With r²SCAN, we obtain for CsLaSe₂O₈ (P3̄m1) a mean electron mass of 0.76 m_e.
With r²SCAN, we obtain for PbSn₄SeTe₄ (I4mm) a volume of 32 Å³/atom.
Calculations on SrCa₂Cd (P4mm) with LDA yield a calculated band gap of 0.0 eV.
With PET-OMAD-S (machine-learned potential), we obtain for W₂Ru₃Ir₃ (Amm2) a lowest optical phonon at the zone centre (negative if imaginary) of 104.7 cm⁻¹.
With PBEsol, we obtain for ordered Sn₀.₅Si₀.₅SSe (C2) a volume of 26 Å³/atom.
Calculations on AgCuIn₂Te₄ (I4̄) (at 4 gigapascals) with HSE06 yield a change in volume of -7.381 %.
With PET-OMat-S (machine-learned potential), we obtain for BeHg2S3 (Imm2) a shear modulus (Hill average) of 24.00 GPa, a Young's modulus (Hill average) of 63.45 GPa, a Poisson's ratio (Hill average) of 0.322, a longitudinal speed of sound in a polycrystal of 3.784 km/s, a transverse speed of sound in a polycrystal of 1.939 km/s and an elastic Debye temperature of 230.9 K.
Calculations on SrMg₂ZnGa (I4mm) with MS2 yield a volume of 24 Å³/atom.
Experimentally, unstrained TaCo3 (Pm-3m) has a volume of 12.36 Å³/atom (diffraction). Calculations on L12 TaCo₃ (Pm3̄m) (under biaxial strain of +1.5% in the (001) plane) with vdW-DF3-opt1 yield a volume of 12 Å³/atom.
With HSE06, we obtain for PtIr₂Cu₃ (P6̄m2) (under biaxial strain of +1.5% in the (0001) plane) a lowest optical phonon at the zone centre (negative if imaginary) of 39.94 cm⁻¹.
With PET-OMAD-S (machine-learned potential), we obtain for ZnSbAs (P3m1) a volume of 21 Å³/atom.
With rMS-RPBEl, we obtain for LuHfN (P-6m2) an energy of formation of -1.0 eV/atom.
Calculations on TaSi₅C₆ (P3m1) with PET-OMat-S (machine-learned potential) (remark: doubtful: the cell is unstable against strain in DFT) yield a shear modulus (Hill average) of 129.6 GPa, a Young's modulus (Hill average) of 320.4 GPa, an elastic constant C11 of 422.2 GPa, an elastic constant C12 of 100.2 GPa, an elastic constant C13 of 75.31 GPa and an elastic constant C33 of 473.9 GPa.
Calculations on Zn2AlBiO6 (R3) with MACE-MPA-0 (machine-learned potential) yield a lowest optical phonon at the zone centre (negative if imaginary) of 110.6 cm⁻¹.
Calculations on CuIn (P63/mmc) (+3% uniaxial strain along [1-100], other dimensions held) with r²SCAN yield a mean distance to the nearest neighbour of 2.601 Å, a shortest distance from Cu to its first shell of neighbours of 2.463 Å and a longest distance from Cu to its first shell of neighbours of 2.743 Å.
Calculations on BaCa₈AsP₅ (P1) with r²SCAN yield a longitudinal speed of sound in a polycrystal of 5.195 km/s, a transverse speed of sound in a polycrystal of 2.891 km/s and an elastic Debye temperature of 314.1 K.
With HSE12, we obtain for Fe₃GaZn₂ (P6/mmm) (in the Fe₃GaSn₂ lattice) a calculated band gap of 0.0 eV.
Calculations on SnSi3 (Pmmn) with B1WC yield a volume of 23 Å³/atom.
With PBEsol, we obtain for CdSiF₆ (R3̄) a volume of 13 Å³/atom.
Calculations on ordered Sc₂Hf₀.₅Ti₀.₅Ir₃ (C2/m) with PBEsol yield a density of states within about 0.4 eV of the Fermi level of 0.490 states/eV per atom, a shear modulus (Hill average) of 83.67 GPa, a Young's modulus (Hill average) of 219.6 GPa, a highest zone-centre vibration of the computed cell of 294.3 cm⁻¹, an energy of mixing from Sc2HfIr3 and Sc2TiIr3 in the Cmmm structure of 4.677 meV/atom and a Poisson's ratio (Hill average) of 0.312.
Calculations on BaSr5Si2O10 (Fmm2) with PBEsol (remark: without LO-TO splitting) yield a top optical phonon of 916 cm-1.
With HSE06, we obtain for Zn3PbTe4 (P-43m) a calculated band gap of 0.6 eV.
Calculations on NiSe₂ (P3̄m1) with rVV10 yield a density of states within about 0.2 eV of the Fermi level of 0.501 states/eV per atom and a mean Fermi velocity of 4.695 10⁵ m/s.
With rev-vdW-DF2, we obtain for Ta₃Mo₅ (Cmmm) an energy of formation of -0.2 eV/atom.
Calculations on SrTa2Si2C (P4/mmm) with SOGGA11 yield a density of states within about 0.2 eV of the Fermi level of 0.414 states/eV per atom, a shear modulus (Hill average) of 70.71 GPa, a Young's modulus (Hill average) of 177.4 GPa, an elastic constant C11 of 274.2 GPa, an elastic constant C12 of 104.9 GPa and an elastic constant C13 of 50.12 GPa.
With r²SCAN, we obtain for Hg2Ag3 (C2/m) a volume of 19 Å³/atom.
With PET-OMat-S (machine-learned potential), we obtain for SrNi2In2 (I4/mmm) (remark: without LO-TO splitting) a top optical phonon of 218 cm-1.
With HSE06, we obtain for ZnRuGa (Pmmm) (in the MgRuGa lattice) a lowest optical phonon at the zone centre (negative if imaginary) of 94.54 cm⁻¹.
Calculations on SnPb₄SeTe₄ (C2/m) with PBEsol yield a bulk modulus of 47 GPa.
Calculations on ordered Zn₀.₂₅Cd₀.₇₅Te (Pmm2) with r²SCAN yield a density of 5.662 g/cm³, a mean distance to the nearest neighbour of 2.746 Å, a lattice constant a of 4.550 Å, a lattice constant b of 9.123 Å, a lattice constant c of 6.451 Å and a mean distance from the Zn site to its 4 nearest neighbours of 2.675 Å.
With PET-OMAD-S (machine-learned potential), we obtain for ordered InSe₀.₅S₀.₅ (P2/m) (remark: doubtful: it relaxed to a cell whose proportions differ from the given one's by over 8%) a shear modulus (Hill average) of 17.91 GPa, a Young's modulus (Hill average) of 44.84 GPa, a Poisson's ratio (Hill average) of 0.252, a longitudinal speed of sound in a polycrystal of 3.049 km/s, a transverse speed of sound in a polycrystal of 1.756 km/s and an elastic Debye temperature of 200.3 K.
Calculations on ordered AuBr₀.₅I₀.₅ (P4̄2₁m) (uniaxially strained by +1% along [110]) with r2SCAN+D3(BJ) yield a volume of 30 Å³/atom.